1. Nb2C (Pnma): r²SCAN total magnetic moment per atom 0.00 μ_B/atom
2. Ti2NbSi2 (P4/mbm): r²SCAN total magnetic moment per atom 0.00 μ_B/atom
3. tetragonal magnesium boron nitride (P4/mmm): r²SCAN total magnetic moment per atom 0.00 μ_B/atom
4. trigonal barium magnesium hydride (Ba2MgH6) (P-3m1): r²SCAN D_calc 3.99 g/cm³, E_hull (compound itself excluded from the hull) -23 meV atom⁻¹, E_coh 2.77 eV/atom
5. monoclinic Bi3AlSb2O11 (Pc): r²SCAN shear modulus G 70 GPa, Young modulus 174 GPa
6. rhombohedral ordered PbTe0.5Se0.5 (R-3m): r2SCAN, at 300 K with vibrations mean atomic volume at T = 300 K (r²SCAN, lattice vibrations included) 32.85 Å³ per atom
7. tetragonal ordered In0.75Al0.25P (I-42m): HSE06 calculated E_gap 1.99 eV; vs observed: In0.75Al0.25P (alloy, P63mc): band gap = 2.05 eV (nanostructure, 300 K, cathodoluminescence)
8. CuAl3P2Se2 (P-4m2): r²SCAN B0 81 GPa
9. tetragonal lithium aluminum titanium oxide (LiAlTiO4) (P4322), (110)-oriented surface: r²SCAN surface energy 1.22 J/m^2
10. cubic BaSrMgTeO6 (F-43m): the RPA on formation and cohesion (on r2SCAN's orbitals) ACFDT-RPA formation energy -2.59 eV/atom, cohesive energy E_coh from ACFDT-RPA 4.75 eV/atom
11. orthorhombic intermetallic TiPt2 (Immm): the RPA on formation and cohesion (on r2SCAN's orbitals) (remark: from hcp Ti) ACFDT-RPA formation energy -0.90 eV/atom
12. PbZnF6 (R-3), (2-1-16) surface: r²SCAN surface energy 0.54 J/m^2
13. LaAsP4 (P21/m): r2SCAN+rVV10 total magnetic moment per atom 0.00 μ_B/atom
14. rhombohedral antimony telluride (R-3m): r2SCAN+D4 D_calc 6.28 g/cm³, E_hull (compound itself excluded from the hull) -36 meV atom⁻¹; vs observed: density = 6.44 g/cm³ (298 K)
15. MAB phase manganese aluminum boride(111): r²SCAN surface energy 2.07 J/m^2
16. trigonal Ga3SiCN3 (P3m1): r²SCAN B0 205 GPa
17. cubic intermetallic Mn2VGa(210) (Fm-3m): r²SCAN surface energy 1.85 J/m^2
18. monoclinic barium tin sulfide (BaSn3S4) (P21/m), (110)-oriented surface: r2SCAN+rVV10 surface energy 0.45 J/m^2
19. Ti3MoRh2 (P4/mmm): r²SCAN total magnetic moment per atom 0.00 μ_B/atom
20. defect chalcopyrite magnesium gallium selenide: r²SCAN E_f -0.94 eV/atom
21. BaPtH6 (R-3m): HSE06 calculated smallest direct band-gap energy Eg,dir 4.16 eV
22. tetragonal platinum indium arsenide (Pt5InAs) (P4/mmm): r2SCAN+rVV10 E_f -0.40 eV/atom
23. Al17O21N3 (P1): the RPA on formation and cohesion (on r2SCAN's orbitals) cohesive energy E_coh from ACFDT-RPA 6.04 eV/atom, ACFDT-RPA formation energy -3.09 eV/atom
24. tetragonal lithium titanium oxide (Li4Ti9O20) (I41/a): PBEsol+DMFT at 600 K magnetic-ion share of the DMFT DOS at the gap edge where that share is smaller (0 if gapless or if a wide band sets the gap) 0.00 %